Simulation summary

Compound; Space group; Case; experiment; Method; Remark; Result
hexagonal MoHfN2; P-6m2; -; -; PET-OMAD-S (machine-learned potential); -; volume 10.5 Å³ per atom
rock salt SnAs; Fm-3m; at 1.5 GPa; -; GGA-PBEsol; without LO-TO splitting; highest zone-center phonon 106 cm⁻¹
hcp Y; P63/mmc; -; resistivity = 35.5 μΩ cm (along c, 295 K, handbook value), electron–phonon coupling constant = 0.3 (α); GGA-PBEsol; -; "lowest optical phonon at the zone centre (negative if imaginary) 89.56 cm⁻¹; resistivity from phonons at 300 K (along c) 32.77 μΩ cm; electron-phonon coupling constant λ 0.671; electrons' mean free path at 300 K 2.159 nm"
hcp Sn; P63/mmc; -; -; GGA-PBEsol; -; "density of states within about 0.2 eV of the Fermi level 0.514 states/eV per atom; Drude plasma energy (mean over directions) 10.34 eV; Drude plasma energy (in the basal plane) 10.26 eV; Drude plasma energy (along c) 10.48 eV; resistivity times mean free path, ρλ (mean over directions) 6.800 10⁻¹⁶ Ω m²; resistivity times mean free path, ρλ (in the basal plane) 6.911 10⁻¹⁶ Ω m²"
rhombohedral ZrSiC2; R3m; +0.75% uniaxial strain along [0001]; -; GGA-PBEsol; -; "lattice constant a 3.279 Å; lattice constant c 17.01 Å; density 4.508 g/cm³; mean distance to the nearest neighbour 1.975 Å; shortest distance from C to its first shell of neighbours 1.905 Å; longest distance from C to its first shell of neighbours 2.113 Å"
tetragonal Cu2Al; I4/mmm; -; -; GGA-PBEsol; -; volume 12.3 Å³ per atom
WRu2Al; Fm-3m; -; -; r²SCAN; -; "density of states within about 0.2 eV of the Fermi level 1.006 states/eV per atom; mean Fermi velocity 2.515 10⁵ m/s; shear modulus (Hill average) 55.55 GPa; Young's modulus (Hill average) 156.1 GPa; elastic constant C11 293.2 GPa; elastic constant C12 266.2 GPa"
rhombohedral CaCN2; R-3m; -; -; BLYP; -; hole mass (harmonic mean over directions) 0.899 m_e